1. MgPt3O6 (R3, No. 146): HSE06 computed band gap 2.10 eV
2. Sr4Dy2NiAl2O11 (C2/m, No. 12): HSE06 (remark: 4f levels left out) computed band gap 4.29 eV
3. SrAlNbO5 (C2/c): HSE06 computed band gap 4.73 eV
4. TiRuIr6 (Fm-3m): r2SCAN computed band gap 0.00 eV
5. MgSi2C2 (R-3m, No. 166): HSE06 computed band gap 0.88 eV
6. La3YW4B16 (Pm, No. 6): HSE06 computed band gap 0.42 eV
7. RbSnSb (P63mc, No. 186): HSE06 computed band gap 0.64 eV
8. hexagonal NH4F: HSE06 computed band gap 7.77 eV
9. Tl2PbTeCl2 (I4/mmm): HSE06 computed band gap 1.52 eV
10. PtBiSb (P213, No. 198): r²SCAN+rVV10 computed band gap 0.00 eV
11. TlTaO2F2 (P21/c, No. 14): HSE06 computed band gap 4.67 eV
12. BaLa3LuSi3O13 (P63, No. 173): HSE06 computed band gap 6.52 eV
13. CdI2-type SiS2 (P-3m1): HSE06 with spin-orbit coupling computed band gap 2.22 eV
14. MgGeO3 (R3c, No. 161): G0W0 with spin-orbit coupling computed band gap 5.59 eV; vs experiment: MgGeO3 (Pbca): optical gap 5.68 eV (polycrystal, 295 K, diffuse reflectance)
15. half-Heusler LaPtBi (F-43m, No. 216): HSE06 computed band gap 0.00 eV
16. BeSiS3 (P42/mcm, No. 132): GW (G0W0 from r²SCAN) computed band gap 4.13 eV
17. CoTe (F-43m, No. 216): r²SCAN+rVV10 computed band gap 0.70 eV
18. MgIn2N2 (R-3m, No. 166): r²SCAN+rVV10 computed band gap 0.61 eV
19. C22H3 (P-1, No. 2), no spin: r²SCAN+rVV10 computed band gap 0.23 eV
20. Ra3Ti2SnO9 (P-3m1): HSE06 computed band gap 3.98 eV
21. CaAl2O4 (P21/m, No. 11): HSE06 computed band gap 6.89 eV
22. LuSc5Au6Sb8 (R3m, No. 160): HSE06 computed band gap 0.00 eV
23. RaPbF6 (R-3, No. 148): DD-r²SCANH with spin-orbit coupling computed band gap 7.82 eV
24. IrZnGa2 (P42nm, No. 102): HSE06 computed band gap 0.52 eV